DFT results

- L12 CoNi₃(221) surface [Pm3̄m]: DFT (r2SCAN) surface energy per unit area 2.38 J/m2
- Ca2CdP2 [Cmc21]: hybrid DFT (HSE06) hole Fermi surface complexity factor (HSE06) 1.4, HSE06 hole effective mass along the lightest direction 0.24 m_0, HSE06 hole effective mass along the heaviest direction 1.52 m_0, smallest HSE06-calculated vertical energy distance from the hole band to the next band near the VB edge 0.08 eV, assured valence-band Fermi surface complexity factor N_v*K* from HSE06 1.4, assured valence-band density of states effective mass at the HSE06 level 0.62 m_0
- MgCrO4 [Cmcm]: r2SCAN+rVV10 mean atomic volume 11.8 A^3/atom; vs expt.: volume 11.78 Å³/atom (diffraction)
- Ag8GeAs7Se16 [P-1]: r2SCANh mean atomic volume 22.1 A^3/atom
- La₂O₉Si₃ [P6₃/m]: DFT (r2SCAN) degree of elongation of the equilibrium particle shape 1.38, flatness of the minimum-surface-energy crystal shape 1, fraction of the Wulff shape covered by the predominant {hkl} family 37 %, weighted surface energy of the Wulff shape 1.02 J/m2, E_f of a 5 nm nanoparticle -3.229 eV atom⁻¹, sphericity of the Wulff shape 0.95
- Cu₂GeSe₄Sr [Ama2]: r2SCAN+rVV10 mean atomic volume 23.4 A^3/atom
- InPS₄ [I4̄]: evGW0 from r2SCAN E_g^dir (evGW₀) 4.27 eV; vs expt.: band gap 3.44 eV
- LaO₁₂Sc₄Y₃ [Pm]: hybrid DFT (HSE06) ε(0) 27.0
- Y3CoRh [P21/m]: DFT (r2SCAN) mean atomic volume 23.2 A^3/atom
- Rh3TlSnS2 [R-3m]: r2SCAN+rVV10 net magnetic moment μ 0.00 Bohr magnetons per atom
- Nb3Sb [Pm-3n], (211) surface, slab: large: RPBE hydrogen adsorption energy calculated with the RPBE functional -0.94 eV
- CoSSb [P2₁3]: r2SCAN+rVV10 mean atomic volume 16.4 A^3/atom; vs expt.: CoSSb (Pmn21): volume 17.15 Å³/atom (diffraction)
- BiCu₃Se₄ [I4̄2m]: DFT (r2SCAN) ΔE_f -0.23 eV atom⁻¹
- GeO₅Sc₂(100) surface [C2/c]: band alignment (HSE06, as a correction to r2SCAN) (remark: about 0.8 eV more on a face of like energy) valence-band discontinuity ΔE_v seen by holes from InP (HSE06 hybrid functional) 2.09 eV
- Bi₃CuGe₆O₁₈ [P1]: DFT (r2SCAN) ΔE_f -1.50 eV atom⁻¹
- Cd₃O₅Si(101) surface [P4/nmm]: DFT (r2SCAN) EA (semi-local DFT) 4.74 eV, VBM depth below vacuum (semi-local functional) 6.30 eV